{"formula": "AlBr3", "sg": "C2/m", "xc": "HSE06@PBE", "computed smallest valence-to-conduction band gap at the same k-point [eV]": 4.862}
{"formula": "Al4GaP5", "sg": "Cm, monoclinic", "xc": "DFT-r2SCAN", "computed widest band gap in the vicinity of the Fermi level [eV]": 1.907, "computed energy gap between occupied and unoccupied states [eV]": 1.907}
{"formula": "InGaAlAs3", "sg": "Imm2", "case": "(010) surface, 6.2 Å film", "xc": "DFT (LDA)", "electron affinity [eV]": 4.9}
{"formula": "BiFeI(100) surface", "sg": "Pmn21, orthorhombic", "case": "film thickness 5.6 Å", "xc": "DFT-PBEsol", "largest atomic spin magnetic moment [Bohr magnetons]": 2.184}
{"formula": "SrPtAs", "sg": "P63/mmc", "case": "Ga substituting for As, 1 in 8", "xc": "DFT-PBE", "remark": "doubtful", "mean density of states in a window of roughly ±0.4 eV centred on EF [states/eV per atom]": 0.502}
{"formula": "theta-Al2O3(100) surface", "case": "film thickness 5.8 Å", "xc": "DFT-PBE", "average nearest-neighbor distance ⟨dNN⟩ [angstrom]": 1.806, "geometric slab thickness excluding atomic radii [angstrom]": 3.948, "closest atom–atom distance [angstrom]": 1.788}
{"formula": "CdPb5Te6", "sg": "C2/m, monoclinic", "xc": "DFT-PBEsol", "remark": "doubtful: the gap is so narrow that the bands may be inverted", "harmonic mean of the directional hole effective masses [mₑ]": 0.199}
{"formula": "AlAgSSe", "sg": "R3m, rhombohedral", "case": "As_Se, 1 in every 7, with +3% equibiaxial strain parallel to (0001) in the ordered crystal's frame", "xc": "PET-OMat-S (machine-learned potential)", "energy of substitution [eV]": 0.8}
{"formula": "hcp Ru(0001) surface", "case": "film thickness 4.3 Å", "xc": "DFT-r2SCAN", "electron work function [eV]": 5.0, "expt.": "work function = 5.4 eV ((0001) face)"}
{"formula": "MoWN2", "sg": "P63/mmc, hexagonal", "xc": "PET-OMat-S (machine-learned potential)", "lowest optical phonon frequency at Γ (imaginary shown as negative) [cm⁻¹]": 76.29}
{"formula": "Ni2GeSi", "sg": "Pmm2", "case": "(110) surface, 6.9 Å film", "xc": "DFT-PBE", "mean density of states in a window of roughly ±0.2 eV centred on EF [states/eV per atom]": 0.373}
{"formula": "In", "sg": "P63/mmc", "case": "(0001) surface, 13.6 Å film", "xc": "DFT-PBEsol", "remark": "doubtful", "closest atom–atom distance [angstrom]": 3.271}